Calculations on hexagonal Ir₅CaSi₃ (P6₃/m) with r2SCAN meta-GGA yield a density of 13.26 g/cm^3, an energy relative to competing phases of 14 meV per atom, a cohesive energy of 6.56 eV atom⁻¹ and a DOS at EF of 0.42 per eV per atom. Calculations on orthorhombic AlGe₂MoN₅ (Cmc2₁) with r2SCAN meta-GGA yield a density of 5.72 g/cm^3 and a cohesive energy of 5.15 eV atom⁻¹. Calculations on the (10-13) surface plane of hexagonal V₂Nb₃N₆ (P6₃/mcm) with r2SCAN meta-GGA yield a WF of 3.96 eV. Calculations on monoclinic CoAgF₅ (C2/c) with r²SCAN+U+rVV10 yield a theoretical smallest direct band-gap energy Eg,dir of 1.12 eV. With r²SCAN+rVV10, we obtain for monoclinic MoSbO₅ (P2₁/c) a density of 6.20 g/cm^3, an energy relative to competing phases of 82 meV per atom, a cohesive energy of 5.08 eV atom⁻¹ and a DOS at EF of 0.17 per eV per atom. With r²SCAN+rVV10, we obtain for rhombohedral ScBiSe₃ (R-3) a V/N of 27.2 Å3/atom. Calculations on monoclinic CoSiTe₄ (C2/m) with r²SCAN+rVV10 yield a density of 5.52 g/cm^3, an energy relative to competing phases of 120 meV per atom and a cohesive energy of 3.35 eV atom⁻¹. With r²SCAN+rVV10, we obtain for monoclinic TaSnLaO₆ (P2₁/c) a V/N of 13.2 Å3/atom. Calculations on monoclinic IrInFeS₅ (C2/m) with r²SCAN+rVV10 (remark: the magnetic order is undecided) yield a total magnetic moment per atom of 0.04 μ_B/atom. Calculations on LaY4BiO10 (P-1) (no spin) with r²SCAN+rVV10 yield a V/N of 14.5 Å3/atom. With r²SCAN+U, we obtain for triclinic Co₈AsP₇O₂₈ (P1) a density of 4.07 g/cm^3 and an energy relative to competing phases of 6 meV per atom. Calculations on tetragonal Al₈Co₄Y (I4/mmm) with r2SCAN meta-GGA yield a total magnetic moment per atom of 0.00 μ_B/atom. Calculations on monoclinic WHfO₅ (P2₁/c) with r²SCAN+rVV10 yield a density of 8.66 g/cm^3, an energy relative to competing phases of 37 meV per atom and a cohesive energy of 7.14 eV atom⁻¹. With r²SCAN+rVV10, we obtain for tetragonal CF₄ (I-42m) a V/N of 12.1 Å3/atom. In the lab, CF4 (C2/c) shows a volume of 13.28 Å³/atom (diffraction). Calculations on paraguanajuatite (Bi₂Se₃) with r²SCAN+rVV10 yield an E_f of -0.44 eV atom⁻¹. In experiments on it, the formation enthalpy is -140.2 kJ/mol, or -0.2906 eV/atom. With HSE06 hybrid DFT, we obtain for TlBiSnO6 (P312) a theoretical smallest direct band-gap energy Eg,dir of 1.02 eV. With r2SCAN meta-GGA, we obtain for Ta3Si (Cmcm) a V/N of 17.0 Å3/atom. Calculations on orthorhombic TeS₇ (P2₁2₁2₁) with HSE06 hybrid DFT yield a theoretical band-gap energy of 2.57 eV. With r²SCAN+rVV10, we obtain for In3As4Br9 (R3m) a V/N of 32.8 Å3/atom. Calculations on tetragonal Al₂Na₂K₃RbH₁₂ (P4/nmm) with HSE06 hybrid DFT yield a theoretical band-gap energy of 3.43 eV. With r²SCAN+rVV10, we obtain for triclinic MoVTi₂Te₅ (P-1) a density of 6.62 g/cm^3, an energy relative to competing phases of 66 meV per atom, a cohesive energy of 4.33 eV atom⁻¹ and a DOS at EF of 0.15 per eV per atom. With r2SCAN meta-GGA, we obtain for NaZnBi6 (P21/m) a density of 8.75 g/cm^3, an energy relative to competing phases of 40 meV per atom, a cohesive energy of 2.10 eV atom⁻¹ and a DOS at EF of 0.18 per eV per atom. Calculations on SrAg2SnO4 (P-1) with r2SCAN meta-GGA yield an E_f of -1.55 eV atom⁻¹. With r2SCAN meta-GGA, we obtain for the (110) surface of NbV2Ga (Fm-3m) a specific surface energy of 2.37 J/m². With r²SCAN+rVV10, we obtain for monoclinic TcMoBr₇ (P2/c) a largest atomic magnetic moment of 1.92 μB, a volume magnetization μ0M of 0.00 T and an energy advantage of parallel spin alignment over the best alternative arrangement of -68 meV per magnetic atom. Calculations on monoclinic IrAlMgLiO₆ (C2) with r2SCAN meta-GGA yield a total magnetic moment per atom of 0.00 μ_B/atom. Calculations on Ga3SbAs2 (C2) with r²SCAN+rVV10 yield a theoretical band-gap energy of 0.75 eV. Calculations on the (2-1-13) surface of SrBiMnFeO6 (R3) with r²SCAN+U (remark: may be polar) yield a specific surface energy of 1.21 J/m². Calculations on SrLa2CoO6 (Cmmm) with r²SCAN+U yield a largest atomic magnetic moment of 2.15 μB, a volume magnetization μ0M of 0.00 T and an energy advantage of parallel spin alignment over the best alternative arrangement of -8 meV per magnetic atom. With r2SCAN meta-GGA, we obtain for AgNbO4 (P2/c) a density of 6.01 g/cm^3, an energy relative to competing phases of 126 meV per atom and a cohesive energy of 5.07 eV atom⁻¹. Calculations on tetragonal Bi₄SnCr₂ (P4/mbm) with r²SCAN+rVV10 yield a total magnetic moment per atom of 0.00 μ_B/atom. Calculations on tetragonal IrBi₂Te₅ (I4/mmm) with r²SCAN+rVV10 yield a V/N of 29.2 Å3/atom.